First-principles data

- CsCl-type ScAg: r2SCAN electron-phonon coupling constant λ 0.380, electrons' mean free path at 300 K 5.446 nm
- AlB2-type scandium diboride, (10$\bar{1}$0) biaxial strain, ε = +1.6%: r2SCAN electron-phonon coupling constant λ 0.335, electrons' mean free path at 300 K 12.14 nm
- face-centered cubic platinum, at p = 1.5 GPa: r2SCAN electron-phonon coupling constant λ 0.676, electrons' mean free path at 300 K 5.236 nm; vs experiment: Pt (Fm-3m) at ambient pressure: electron–phonon coupling constant = 0.6 (empirical, from tunnelling, Tc and specific heat)
- bcc molybdenum, at p = 5 GPa: PBEsol electron-phonon coupling constant λ 0.423, electrons' mean free path at 300 K 13.17 nm; vs experiment: Mo (bcc, Im-3m) at ambient pressure: electron–phonon coupling constant = 0.41
- rock-salt HfN (Fm-3m), at 3 GPa: PBEsol electron-phonon coupling constant λ 0.706, electrons' mean free path at 300 K 6.276 nm
- AlB2-type zirconium boride, (10$\bar{1}$0) plane strained biaxially by +1%, remaining dimensions unchanged: r2SCAN electron-phonon coupling constant λ 0.131, electrons' mean free path at 300 K 43.93 nm
- merenskyite (palladium ditelluride), uniaxial [11$\bar{2}$0] strain of -1.5%: PBEsol electron-phonon coupling constant λ 0.521, electrons' mean free path at 300 K 8.080 nm; vs experiment: unstrained PdTe2 (P-3m1): electron–phonon coupling constant = 0.572 (by McMillan's formula, McMillan equation)
- AlCu (Pmmn), on the lattice of PtCu: PBEsol electron-phonon coupling constant λ 0.243, electrons' mean free path at 300 K 19.73 nm
- ordered Ta$_{0.5}$Nb$_{0.5}$ (Pm$\bar{3}$m), fixed TaMo cell: r2SCAN electron-phonon coupling constant λ 1.100, electrons' mean free path at 300 K 3.534 nm; vs experiment: unstrained TaNb (alloy, Im-3m): electron–phonon coupling constant = 0.708 (by McMillan's formula)
- C54 titanium disilicide, (001) biaxial strain, ε = +2%: PBEsol electron-phonon coupling constant λ 0.299, electrons' mean free path at 300 K 11.19 nm
- B1 tantalum(IV) carbide, at p = 5 GPa: r2SCAN electron-phonon coupling constant λ 0.918, electrons' mean free path at 300 K 3.972 nm; vs experiment: TaC (Fm-3m) at ambient pressure: electron–phonon coupling constant = 0.62
- C15 LaMg2 (Fd-3m): r2SCAN electron-phonon coupling constant λ 0.530, electrons' mean free path at 300 K 3.779 nm